Computed values

compound & symmetry & case & theory & result & observed \\
\hline
CuMgBe$_{2}$AlO$_{5}$ & R3m, rhombohedral & - & r²SCAN & shear elastic modulus 93 GPa; Young's modulus 238 GPa & - \\
Nb$_{6}$I$_{13}$F(010) surface & Cmc2$_{1}$, orthorhombic & - & r²SCAN+rVV10 & E$_{surf}$ 0.13 J/m^2 & - \\
Ba17HgSb6(BO3)6 & P31m & (10-10) surface & r²SCAN & E$_{surf}$ 0.72 J/m^2 & - \\
Ba$_{3}$Sc$_{2}$Te$_{2}$O$_{12}$ & P-4m2, tetragonal & - & r²SCAN & compression modulus 147 GPa & - \\
SrCu2TiS4 & P3121 & - & HSE06 & total magnetic moment per atom 0.00 μB per atom & - \\
NaLiBi$_{2}$O$_{6}$ & P-1, triclinic & - & r²SCAN+rVV10 & mass per unit volume 6.67 g/cm3; cohesive energy E$_{c}$ 3.82 eV/atom & - \\
LuYCl$_{6}$ & R-3, rhombohedral & - & r²SCAN & mass per unit volume 3.57 g/cm3; energy above the lowest-energy combination of other phases 19 meV/atom; cohesive energy E$_{c}$ 4.61 eV/atom & - \\
NaAg$_{3}$Ge$_{2}$O$_{6}$ & P6$_{3}$22, hexagonal & - & r²SCAN & shear elastic modulus 49 GPa; Young's modulus 132 GPa & - \\
Li2GeSe3 & Cmc21 & - & HSE06 & calculated VBM–CBM gap 2.58 eV & - \\
TlNi$_{2}$GeO$_{3}$(AsO$_{4}$) & R-3, rhombohedral & - & r²SCAN+U & compression modulus 72 GPa & - \\
magnesium metaniobate (MgNb$_{2}$O$_{6}$) & P-31m, trigonal & - & r²SCAN & enthalpy of formation -2.90 eV/atom & MgNb2O6 (Pbcn): formation enthalpy -2576 kJ/mol (powder, DSC heat of reaction of MgO with Nb2O5) \\
CsSc$_{4}$Zr$_{3}$N$_{8}$ & P-6m2, hexagonal & - & r²SCAN+rVV10 & total magnetic moment per atom 0.00 μB per atom & - \\